DFT results

| compound | space group | case | functional | remark | result | experimental value |
|---|---|---|---|---|---|---|
| YSc$_3$O$_6$ | R-3, rhombohedral | - | DFT-PBEsol | - | E$_f$ -3.5 eV per atom | - |
| TaPt | P4/mmm, tetragonal | - | TM | - | cell volume per atom 16 Å^3/atom | - |
| W3Ni2 | C2/m | - | DFT (LDA) | - | average DOS within approximately ±0.2 eV of the Fermi level 0.505 states/eV per atom | - |
| HfP$_2$O$_6$F$_2$ | P-3m1, trigonal | - | RS-DDH | - | theoretical lowest direct bandgap 8.946 eV | - |
| lithium niobite | P6$_3$/mmc, hexagonal | under uniaxial strain of -2% in the [11-20] direction | PET-OMat-S+D3(BJ) (machine-learned potential) | - | elastic strain energy 4.862 meV atom⁻¹; uniaxial tensile stress (negative in compression) -8.014 GPa | - |
| Ca$_4$N$_2$HBr | R-3m, rhombohedral | - | DFT-r2SCAN | - | theoretical lowest direct bandgap 2.616 eV | - |
| In2TeS4 | C2/m | - | HSE06+D3 | - | theoretical lowest direct bandgap 1.968 eV | - |
| HgCdSSe | P6$_3$mc, hexagonal | - | DFT-PBEsol | without LO-TO splitting | ω$_{max}$(Γ) 273 cm⁻¹ | - |
| hexagonal chromium disilicide | - | -0.5% isotropic strain within the (0001) plane | DFT-r2SCAN | - | theoretical E$_g$ 0.6 eV | unstrained CrSi2 (hexagonal C40, P6222): band gap = 0.4 eV (quoted from earlier experiments) |
| BaY3Pd | Pm-3m | - | DFT-PBEsol | - | ⟨ρλ⟩ (orientational average) 21.70 10⁻¹⁶ Ω m²; ν$_H$ 0.304; polycrystalline longitudinal sound velocity 3.786 km/s; isotropic aggregate V$_S$ 2.009 km/s; Debye temperature derived from elastic moduli 206.6 K | - |
| KLi$_2$As | R-3m, rhombohedral | - | DFT-PBEsol | without LO-TO splitting | ω$_{max}$(Γ) 434 cm⁻¹ | - |
| CuSn | P2$_1$/m, monoclinic | - | BEEF-vdW | - | theoretical E$_g$ 0.0 eV | - |
| Ge$_2$BiAsSe$_5$ | Cm, monoclinic | - | DFT-HSE06 | - | cell volume per atom 27 Å^3/atom | - |
| W$_3$Fe$_5$ | P4/mmm, tetragonal | - | DFT-PBEsol | - | B$_0$ 263 GPa | - |
| B2NP | Pmc21 | +2.4% biaxial strain in the (001) plane | DFT-r2SCAN | - | lowest optical phonon frequency at Γ (imaginary shown as negative) 258.4 cm⁻¹; κ$_l$,avg (300 K) 52.86 W m-1 K-1; lattice thermal conductivity (κ$_{xx}$ + κ$_{yy}$ + κ$_{zz}$)/3 at 300 K with one isotope per element 55.46 W m-1 K-1 | - |
| Ni$_2$C | I4/mcm, tetragonal | P = 8 GPa | DFT-r2SCAN | without LO-TO splitting | ω$_{max}$(Γ) 443 cm⁻¹ | - |
| ZnLaLuSiO$_6$ | R3, rhombohedral | - | DFT-PBEsol | - | B$_0$ 169 GPa | - |
| Rb$_2$KAlF$_6$ | P-3m1, trigonal | - | SevenNet-l3i5 (machine-learned potential) | - | B$_0$ 11 GPa | - |
| ZnHgPb2O6 | R3 | - | MACE-MPA-0 (machine-learned potential) | - | B$_0$ 120 GPa | - |
| tungsten(VI) oxide | Pbcm, orthorhombic | under uniaxial strain of +0.75% in the [100] direction | DFT-PBEsol | without LO-TO splitting | ω$_{max}$(Γ) 1039 cm⁻¹ | - |
| FeCu$_4$S$_4$ | I-42m, tetragonal | - | PET-OMat-S (machine-learned potential) | - | E$_f$ -0.3 eV per atom | - |
| chalcopyrite copper indium diselenide | - | +2.4% isotropic strain within the (110) plane | DFT-r2SCAN | - | lowest optical phonon frequency at Γ (imaginary shown as negative) 59.26 cm⁻¹ | - |
| ScTi2Nb3Mo3Ga3 | Cmm2 | - | DFT-r2SCAN | - | theoretical E$_g$ 0.0 eV | - |
| Hf2ZrLiN | P4/mmm | - | DFT-PBEsol | without LO-TO splitting | ω$_{max}$(Γ) 585 cm⁻¹ | - |